Simulation summary

B2 Ga1 P3 (space group No. 119) / DFT (PBEsol) / theoretical band gap: 0.4 eV
B1 In1 N2 (space group No. 115), biaxial ε_∥ = -0.5%, (001) plane / GW (G₀W₀@PBEsol) / theoretical band gap: 1.7 eV
Al2 B1 P3 (space group No. 156) / hybrid DFT (HSE06) / theoretical band gap: 1.7 eV
BeZnS2 (space group P3m1) / GW (G₀W₀@PBE) / theoretical band gap: 4.4 eV
rock salt ScP (space group No. 225) / DFT (PBE) / theoretical band gap: 0.0 eV [lab value: band gap = 1.1 eV]
rutile-type SiO2, at 7.5 GPa / TASK / theoretical band gap: 8.2 eV [lab value: SiO2 (P42/mnm) at ambient pressure: optical gap = 8.75 eV (single crystal, 290 K, optical absorption threshold)]
Al2 Ga1 P3 (space group No. 156) / DFT (r2SCAN) / theoretical band gap: 1.9 eV
C2 Ta1 Zr1 (space group No. 123), SL with (m, n) = (1, 1) / DFT (PBE) / theoretical band gap: 0.0 eV
Al4 As1 Bi3 (space group No. 115), using the Al4AsSb3 cell parameters / rSCAN / theoretical band gap: 0.7 eV
D022 NbPd3 (space group No. 139), sheared by +3.6% between the [001] and [110] axes / DFT (r2SCAN) / theoretical band gap: 0.0 eV
wurtzite CdSe (space group No. 186), at 4 GPa / DFT (PBE) / theoretical band gap: 0.7 eV [lab value: CdSe (hexagonal, P63mc) at ambient pressure: band gap = 1.7 eV]
NbAs (space group P63/mmc) / DFT (LDA) / theoretical band gap: 0.0 eV [lab value: NbAs (I41md): band gap = 0 eV (metallic, no gap)]
rock-salt SrTe (space group Fm-3m) / GW (G₀W₀@PBE) / theoretical band gap: 2.7 eV [lab value: smallest direct gap = 3.6 eV (optical spectroscopy)]
zinc blende InP (space group No. 216) / hybrid DFT (HSE06) / theoretical band gap: 1.5 eV [lab value: band gap = 1.34 eV (298 K)]
O1 Zn1 (space group No. 216), biaxial ε_∥ = +1.5%, (111) plane / GW (G₀W₀@PBE) / theoretical band gap: 1.7 eV [lab value: unstrained O1 Zn1 (zinc blende, F-43m): band gap = 3.27 eV]
antifluorite Li2Te, +1.2% strain applied along the [111] axis / hybrid DFT (HSE06) / theoretical band gap: 3.7 eV